{"formula": "Al3Ga5C2O8", "sg": "P1", "xc": "SevenNet-0+D3(BJ) (machine-learned potential)", "bulk modulus B [GPa]": 116}
{"formula": "ZrTaNb intermetallic", "sg": "I4mm", "xc": "HSE06", "electronic DOS in a window of about ±0.2 eV centered on the Fermi energy [states/eV per atom]": 0.957, "mean carrier speed at the Fermi energy [10⁵ m/s]": 4.469, "GH [GPa]": 46.33, "E_Hill [GPa]": 124.8, "elastic constant C11 [GPa]": 203.9, "elastic constant C12 [GPa]": 78.19}
{"formula": "SiGe", "sg": "P-6m2", "case": "+1% biaxial strain in the (0001) plane, other dimensions held", "xc": "LDA", "energy difference ΔE with respect to the unstrained lattice [meV/atom]": 2.772, "average in-plane stress (tensile positive) [GPa]": 2.121}
{"formula": "Ti2NbAl3", "sg": "Cmmm", "xc": "rev-vdW-DF2", "formation energy per atom [eV per atom]": -0.39}
{"formula": "rock-salt PbSe", "xc": "PET-OMAD-S (machine-learned potential)", "volume [Å³/atom]": 28.4, "measured": "volume = 28.45 Å³/atom (120 K, diffraction)"}
{"formula": "ZrV4W intermetallic", "sg": "F-43m", "xc": "HSE06", "remark": "without LO-TO splitting", "highest phonon wavenumber at q = 0 (without LO–TO splitting) [1/cm]": 316}
{"formula": "Ba2CrTeO6", "sg": "Fm-3m", "xc": "HSEsol", "calculated band-gap energy [eV]": 0.00}
{"formula": "Rb2MnI5Br", "sg": "I4mm", "xc": "HSE06", "net magnetic moment μ [μB/atom]": 0.33}